First-principles data

| Formula | Symmetry | Case | Functional | Result | observed |
|---|---|---|---|---|---|
| ordered In0.25Ga0.75N | P-4m2, No. 115 | - | DFT-PBEsol | a 3.255 angstrom; c 9.292 angstrom; mass density 6.409 g/cm³; average nearest-neighbor distance 1.979 angstrom; shortest bond length from N to its first coordination sphere 1.954 angstrom; longest N bond length in the first coordination shell 2.130 angstrom | - |
| Hg2SnSe2Te | I4/mmm, No. 139 | - | MACE-MPA-0 (machine-learned potential) | ΔEf -0.14 eV per atom | - |
| InGa3Se3S | P3m1, No. 156 | under biaxial strain of -1% in the (0001) plane | DFT-PBEsol | hole effective mass mh* harmonically averaged over directions 0.245 mₑ | - |
| InGa5P3As3 | Pm, No. 6 | under uniaxial strain of -4.5% in the [100] direction | GFN1-xTB (tight binding) | strain-induced change in total energy 12.85 meV per atom; applied uniaxial stress (σ > 0 for tension) -3.882 GPa | - |
| BaTiO3 | Amm2 | -2.4% biaxial strain in the (100) plane | DFT-r2SCAN | calculated VBM–CBM gap 2.26 eV | unstrained BaTiO3 (perovskite, P4mm): band gap 3.3 eV (approximate) |
| europium cobalt boride Eu2CoB10 | Pbam, No. 55 | - | PBE+U | total magnetic moment per atom 1.03 μB/atom | - |
| reidite (ZrSiO4) | - | under biaxial strain of +1% in the (100) plane | DFT-PBEsol | atomic volume 9.9 Å³ per atom | unstrained ZrSiO4 (I41/a): volume 9.81 Å³/atom (diffraction) |
| cadmium tin molybdenum oxide CdSnMoO6 | P312, No. 149 | - | LAK | calculated VBM–CBM gap 2.29 eV | - |
| Cr3O4 | Fd-3m | at 8 GPa | SevenNet-l3i5 (machine-learned potential) | atomic volume 10.8 Å³ per atom | - |
| gold strontium phosphide Au4SrP2 | R-3m, No. 166 | - | MACE-MPA-0 (machine-learned potential) | atomic volume 20.4 Å³ per atom | - |
| ZnSiN2 | P3m1, No. 156 | P = 3 GPa | PBE+D3(BJ) | atomic volume 10.4 Å³ per atom | - |
| Hf3Ti2N5 | Immm | - | DFT-PBE | mean density of states in a window of roughly ±0.2 eV centred on EF 0.391 states/eV per atom | - |